[AM05+U] trigonal YbMn2Sb2 (#164): V/N = 23.9 Å^3/atom [measured: volume 26.35 Å³/atom (diffraction)]
[PET-OMat-S (machine-learned potential)] orthorhombic Er4PSb3 (#65): V/N = 27.3 Å^3/atom
[r2SCAN+D3(BJ)] SrBi2O4 (C2/m), -1% uniaxial strain along [001]: V/N = 17.8 Å^3/atom
[HSE] monoclinic Y5Ge (#12): V/N = 32.0 Å^3/atom
[r²SCAN] orthorhombic W2AlRh (#25): V/N = 15.0 Å^3/atom
[vdW-DF2] monoclinic Na2ZnSnSeTe3 (#8): V/N = 37.1 Å^3/atom
[GGA-PBEsol] tetragonal BeZnSi2Sb4 (#82): V/N = 25.6 Å^3/atom
[GAM] triclinic VCr3Se3S3 (#1) (remark: not the ground state): V/N = 20.1 Å^3/atom
[GGA-PBEsol] rhombohedral potassium iodate: V/N = 17.2 Å^3/atom [measured: KIO3 (P1): volume 17.76 Å³/atom (diffraction)]
[TM] tetragonal MgZnTe2 (#115), -2.4% uniaxial strain along [001]: V/N = 30.2 Å^3/atom
[optB88-vdW] tetragonal TaRh2Al3 (#123): V/N = 14.6 Å^3/atom
[r²SCAN] monoclinic KRbAl2Te4 (#10): V/N = 37.4 Å^3/atom